Computed values

When AlB2-type TaB2 (P6/mmm) is calculated with LDA, the volume is 8.8 Å3/atom. Experiment gives TaB2 (P6/mmm) a volume of 8.98 Å³/atom (diffraction).

When Zn16AsS15 (I-43m) is calculated with HSE06, the volume is 20.1 Å3/atom.

When a (10-12)-oriented surface of hexagonal ScAuGe (P6_3mc) (differently terminated) is calculated with r2SCAN, the surface energy σ is 1.27 J/m².

When cubic Zn16S15Br (I-43m) is calculated with r2SCAN, the net magnetic moment μ is 0.00 μB per atom.

When tetragonal Ca15CoS16 (I4/mmm) is calculated with r2SCAN, the incompressibility is 63 GPa.

When monoclinic Na7Lu8AuS16 (C2/m) (NSP calculation) is calculated with HSE06, the computed band gap is 2.79 eV.

When zinc-blende ZnS is calculated with r2SCAN, the net magnetic moment μ is 0.00 μB per atom.

We ran r²SCAN+rVV10 on a (041)-oriented surface of orthorhombic CaRhSn2 (Cmcm) and found that its surface energy σ is 1.00 J/m².

We ran PBEsol on L21 ScAu2In and found that its E_form is -0.67 eV atom⁻¹.

When a (103)-oriented surface of tetragonal LiSn3 (I4/mmm) is calculated with r²SCAN+rVV10, the surface energy σ is 0.48 J/m².

We ran r²SCAN+rVV10 on ThCr2Si2-type SrCo2Si2 (I4/mmm) and found that its volume is 16.3 Å3/atom.

We ran r²SCANh on cubic Ga27As26S (F-43m) and found that its ρ_calc is 5.22 g/cm^3.

We ran r²SCAN+rVV10 on the (001) surface of D022 TaNi3 (I4/mmm) (no spin) and found that its surface energy σ is 3.13 J/m².

We ran HSE06 on tetragonal AgMg26O27 (I4/mmm) and found that its computed band gap is 1.74 eV.

When cubic Ga27BiAs26 (F-43m) is calculated with r2SCAN, the incompressibility is 71 GPa.

When wurtzite AlN (P63mc) is calculated with r2SCAN, the net magnetic moment μ is 0.00 μB per atom.